Calculated properties

crystal & symmetry & case & method & remark & result & measured \\
\hline
ordered WS1.25Se0.75 & #8 & ultrathin sheet, 2 layers & DFT (LDA) & doubtful & IP 4.8 eV & - \\
(11-20)-oriented hexagonal delafossite ScCuO2 surface & - & 4.8 Å film & DFT-PBE & - & IP 4.2 eV & - \\
(100)-oriented In3NAs2 surface & #44 & 8.1 Å film & DFT-PBEsol & - & electron affinity 4.3 eV & - \\
vacancy-ordered double perovskite SnCs2I6 & - & neutral tin vacancy (VSn), 36-atom cell, from the pure elements & vdW-DF-cx & doubtful: it includes the strain energy of another functional's geometry & formation enthalpy 5.1 eV & - \\
NaCl-type BiLu & - & - & DFT-PBE & - & unit cell dimension a 6.218 angstrom; density 10.61 g/cm³; average nearest-neighbour interatomic distance 3.109 angstrom; separation of the closest pair of atoms 3.109 angstrom & a = 6.16 Å \\
ordered Al0.5Ga1.5O3 & #8 & - & DFT-PBEsol & - & E_f -2.2 eV/atom & - \\
SnZnO3 & - & (001)-cut slab, about 12 Å thick, with Se for the outermost O & DFT-PBE & - & DOS(EF) 0.091 states/eV per atom & - \\
(11-20)-oriented ordered Cd0.5Hg0.5Te surface & #156 & 4.6 Å film & optB86b-vdW & - & electron affinity 3.6 eV & - \\
(110)-oriented FeNbSb half-Heusler surface & - & 4.2 Å film & DFT (r2SCAN) & - & IP 4.2 eV & - \\
Si2GeN4 & #11 & - & DFT-PBE & - & static k value 9 & - \\
LuBiAl2O6 & R3 & - & HSE06@PBE & - & calculated band-gap energy 4.2 eV & - \\
Mg2Ag5 & C2/m & (001) surface, 19.8 Å film & DFT-PBE & - & work function φ 4.0 eV & - \\